DFT results

According to HSE06 with spin-orbit coupling, KCu<sub>2</sub>As (P4/nmm) has a calculated E<sub>g</sub> of 1.12 eV.
As measured, PbBr2 (Pnma) has a band gap of 4.23 eV (from exciton spectrum). At the HSE level, PbBr2 (R-3m) shows a calculated E<sub>g</sub> of 3.38 eV.
When CuBr (zincblende, F-43m) is measured, the band gap is 3.1 eV (low-temperature data where available). At the HSE level, copper(I) bromide (CuBr) (Cmcm) shows a calculated E<sub>g</sub> of 2.68 eV.
At the r²SCAN level, CsBeF<sub>3</sub> (Cmc2<sub>1</sub>) shows a calculated E<sub>g</sub> of 7.65 eV.
As measured, CaAl2S4 (Fddd) has an optical gap of 4.83 eV (at 13 K, by optical absorption, on a single crystal). At the HSE level, calcium thioaluminate (CaAl<sub>2</sub>S<sub>4</sub>) (I-4) shows a calculated E<sub>g</sub> of 5.11 eV.
In experiments on TiIrSb (F-43m), the optical gap is 2.4 eV (diffuse reflectance). At the HSE level, half-Heusler TiIrSb (F-43m) shows a calculated E<sub>g</sub> of 1.69 eV.
At the DD-r²SCANH with spin-orbit coupling level, cesium tetrabromopalladate(II) (Cs<sub>2</sub>PdBr<sub>4</sub>) (P4/mmm) shows a calculated E<sub>g</sub> of 4.40 eV.
According to r²SCAN+rVV10, cesium tetrachlorogallate (CsGaCl<sub>4</sub>) (Pnma) has a calculated E<sub>g</sub> of 5.23 eV.
At the HSE level, RbVCl<sub>6</sub> (F-43m) shows a calculated E<sub>g</sub> of 1.84 eV.
According to evGW0, cubic K<sub>2</sub>Sn<sub>2</sub>O<sub>3</sub> has a calculated E<sub>g</sub> of 2.39 eV.
At the DD-r²SCANH level, ScOCl (Pmmn) shows a calculated E<sub>g</sub> of 7.45 eV.
Experimentally, BiTeI (P3m1) has an optical gap of 0.46 eV (E parallel to c, possibly direct transition). At the HSE level, bismuth telluroiodide (BiTeI) (Pnma) shows a calculated E<sub>g</sub> of 1.72 eV.
At the r²SCAN level, Ca2Mg2GeSi (P4mm) shows a calculated E<sub>g</sub> of 0.29 eV.
At the HSE level, K<sub>3</sub>Sc(BO<sub>3</sub>)<sub>2</sub> (P-3m1) shows a calculated E<sub>g</sub> of 4.51 eV.
According to r²SCAN, Li2Cd3SiAs4 (I-42m) has a calculated E<sub>g</sub> of 0.78 eV.
According to GW (G₀W₀@r²SCAN), selenium disulfide (SeS<sub>2</sub>) (P-3m1) (start: r²SCAN) has a calculated E<sub>g</sub> of 0.83 eV.